First-principles data

SevenNet-0 (machine-learned potential) predicts that AgSrSH (P4/nmm, tetragonal) (remark: doubtful: it relaxed to a cell whose proportions differ from the given one's by over 8%) has a stiffness matrix element C44 of 22.91 GPa, a VRH Poisson's ratio of 0.328, a longitudinal wave speed c_L in a polycrystal of 3.888 km s⁻¹, an aggregate shear-wave velocity V_S of 1.967 km s⁻¹ and a θ_D from elastic constants of 248.5 K.

r2SCAN predicts that ordered Zr₀.₅Ti₀.₅O₂ (P4̄m2, tetragonal) (remark: doubtful: it includes the strain energy of another functional's geometry) has an E_form of -3.44 eV/atom. In the lab, ZrTiO4 (Pbcn) shows a formation enthalpy of -2024.1 kJ/mol, or -3.4964 eV/atom (298 K).

LDA gives a 2D sheet of GaInSSe (-1.5% biaxial strain in its plane) an energy difference ΔE with respect to the unstrained lattice of 4.551 meV per atom and an average in-plane stress σ_2D (+ tensile, − compressive) of -1.472 N/m.

PBE gives Zn₅MgO₆ (Cm, monoclinic) a V/N of 12.4 A^3/atom.

vdW-DF-C09 predicts that Nb₂LiKO₆ (R3, rhombohedral) has an electron effective mass m* of 0.96 m_e.

GFN1-xTB (tight binding) gives ordered Ge₀.₄Si₀.₆ (R3m, rhombohedral) (+1% biaxial strain in the (0001) plane) a calculated min. direct gap of 0.757 eV.

PBEsol gives beta-tin germanium a DOS within ~0.2 eV of E_F of 0.389 states/eV per atom and a mean Fermi velocity ⟨v_F⟩ of 13.78 10⁵ m/s.

PET-OMat-S (machine-learned potential) predicts that PbGe3 (C2/m) has an E_form of 0.18 eV/atom.

PBE predicts that In₃PAs₂ (Imm2, orthorhombic) has a density of 5.095 g/cm^3, an average nearest-neighbour interatomic distance of 2.617 Å, a length of lattice vector a of 4.321 Å, a b lattice parameter of 12.97 Å, a cell length c of 6.111 Å and an average distance from the In site to its 4 nearest neighbors of 2.647 Å.

vdW-DF-C09 gives HgCdSTe (P3m1, trigonal) (-1.5% biaxial strain in the (0001) plane) (remark: without LO-TO splitting) an ω_max(Γ) of 270 cm^-1.

PET-OMat-S (machine-learned potential) gives hcp magnesium (started as hcp) a Voigt–Reuss–Hill shear modulus of 19.68 GPa, an aggregate Young's modulus Y (VRH) of 48.83 GPa, a stiffness matrix element C11 of 59.50 GPa, a stiffness matrix element C12 of 19.11 GPa, a stiffness matrix element C13 of 17.30 GPa and a stiffness matrix element C33 of 56.54 GPa. When it is measured, the shear modulus is 16.7 GPa (polycrystal, 99.9+% purity), the Young's modulus is 43.6 GPa, the C11 is 58.6 GPa (single crystal), the C12 is 25.9 GPa (single crystal, 300 K), the C13 is 21.6 GPa (hexagonal, single crystal) and the C33 is 61.7 GPa (hexagonal, single crystal, 293 K, ultrasonic).

LDA gives ordered PbS₀.₅Se₀.₅ (C2/c, monoclinic) an E_form of -0.57 eV/atom.

PBEsol gives titanium dioxide (Pa3̄, cubic) (on the lattice of SnO2) a K_0 of 120 GPa. In experiments on unstrained TiO2 (phase not stated), the bulk modulus is 215 GPa.

vdW-DF-C09 gives K2TaNbO6 (P4mm) (+2% biaxial strain in the (001) plane, other dimensions held) (remark: doubtful) an electron effective mass m* of 0.40 m_e.

r2SCAN gives MgCdHg2S4 (Pmm2) an electron effective mass m* of 0.13 m_e.

PBE predicts that AlIn₃P₃Sb (Amm2, orthorhombic) has a K_0 of 56 GPa.

PET-OMat-S (machine-learned potential) gives Al₄NiCo₃ (R3, rhombohedral) a V/N of 12.2 A^3/atom.

PBE+D3(BJ) predicts that SnHfSSe₃ (P3m1, trigonal) (at 3 GPa) (remark: without LO-TO splitting) has an ω_max(Γ) of 332 cm^-1.

PW91 predicts that BaB₂ZrO₆ (R3̄, rhombohedral) (-1% biaxial strain in the (0001) plane) (remark: doubtful) has a direction-averaged hole mass m_h (harmonic mean) of 4.746 m_e.

PBEsol predicts that WNb (Cmmm) (on the lattice of TaNb) has a K_0 of 187 GPa.

rigid-ion Morse (force field) gives zirconium germanate (I4̄m2, tetragonal) (remark: doubtful: it relaxed to a cell whose proportions differ from the given one's by over 8%; without LO-TO splitting) an ω_max(Γ) of 981 cm^-1. When ZrGeO4 (I41/a) is measured, the highest zone-centre phonon is 802 cm⁻¹ (powder, Raman spectroscopy).

LDA predicts that GaFe₂PrP (I4mm, tetragonal) (remark: doubtful) has a V/N of 15.1 A^3/atom.

PBE gives epsilon-titanium hydride an E_form of -0.51 eV/atom. When it is measured, the formation enthalpy is -0.4985 eV/atom (298.15 K).

CHGNet 0.3.0 (machine-learned potential) gives orthorhombic NiGe (Pnma) (+1.6% uniaxial strain along [100], other dimensions held) an energy difference ΔE with respect to the unstrained lattice of 1.727 meV per atom and a uniaxial stress (+ tensile, − compressive) of 2.493 GPa.

GW (G0W0 from LDA) gives Be₂CdN₂ (P3̄m1, trigonal) (on the lattice of MgBe2N2) a calculated VBM–CBM gap of 4.23 eV.

PBE predicts that wurtzite gallium arsenide (P6₃mc, hexagonal) (-0.75% uniaxial strain along [0001]) has an energy difference ΔE with respect to the unstrained lattice of 0.523 meV per atom and a uniaxial stress (+ tensile, − compressive) of -0.943 GPa.

PBE gives Ni₂TaTiSi₄ (P2/m, monoclinic) a DOS within ~0.2 eV of E_F of 0.526 states/eV per atom.

TPSS gives ReMo₃S₄Se₄ (Pm, monoclinic) a DOS within ~0.4 eV of E_F of 0.241 states/eV per atom.

HSE06@PBE predicts that Al5GaN6 (P31m) (-4.5% uniaxial strain along [0001]) has a calculated min. direct gap of 5.026 eV.

PBE predicts that Ni₃Co₃Fe₂ (Pmmm, orthorhombic) (+1.2% uniaxial strain along [100]) has a DOS within ~0.2 eV of E_F of 0.847 states/eV per atom, a degree of spin polarisation around E_F of -63.69 %, a largest on-site spin moment of 2.708 Bohr magnetons, an energy difference ΔE with respect to the unstrained lattice of 0.599 meV per atom and a uniaxial stress (+ tensile, − compressive) of 1.674 GPa.

PBEsol gives TaK₃O₈ (I4̄2m, tetragonal) (+1.5% biaxial strain in the (001) plane, other dimensions held) (remark: without LO-TO splitting) an ω_max(Γ) of 898 cm^-1. When unstrained TaK3O8 (I-42m) is measured, the highest zone-centre phonon is 833 cm⁻¹ (powder, room-temperature Raman).

PBE+U predicts that MnLaF₆ (P4₂/mcm, tetragonal) has a total magnetic moment per atom of 0.50 μB per atom.